Calculated properties

- rhombohedral Sb: revPBE+D3 C33 64.3 GPa, C44 57.4 GPa, C66 44.2 GPa; vs experimental value: C33 = 42.7 GPa (single crystal, 293 K, ultrasonic), C44 = 39.3 GPa (single crystal, 295 K), C66 = 34.2 GPa (single crystal, ultrasonic pulse echo)
- LaAuSb<sub>2</sub> [P4/nmm]: rVV10 heat of formation -0.73 eV per atom
- Nb<sub>4</sub>AlC<sub>3</sub> MAX phase: r2SCAN+D4 C33 367 GPa, C44 171 GPa, C66 159 GPa
- AlB2-type CrB<sub>2</sub>: HSE06+D3 net magnetization 0.75 μB per atom
- β-RuP4 [P-1], on the r2SCAN structure: G₀W₀@PBE calculated smallest direct band-gap energy E<sub>g</sub>,dir 1.70 eV; vs experimental value: band gap = 0.64 eV (h, triclinic, powder, 400 to 550 K, thermal gap, twice the resistivity activation energy, resistivity vs temperature)
- GdSi [Pnma]: HSE06+D3 heat of formation -0.96 eV per atom
- Ca<sub>2</sub>CuO<sub>3</sub> [Immm]: r2SCAN+D3 C33 288 GPa, C44 114 GPa, C66 46.6 GPa
- ulexite (NaCaB<sub>5</sub>O<sub>6</sub>(OH)<sub>6</sub>·5H<sub>2</sub>O): revPBE rigidity modulus μ of the isotropic aggregate 12.6 GPa, Young's modulus (isotropic average) 30.9 GPa, Poisson coefficient ν in the isotropic approximation 0.227, C11 44.9 GPa, C12 5.8 GPa, C13 3.4 GPa